orthorhombic lithium magnesium nitride
functional: DFT-HSE06
calculated E_gap: 3.5 eV
experimental value: LiMgN (alloy, Fm-3m): band gap = 3.2 eV (photoacoustic spectroscopy)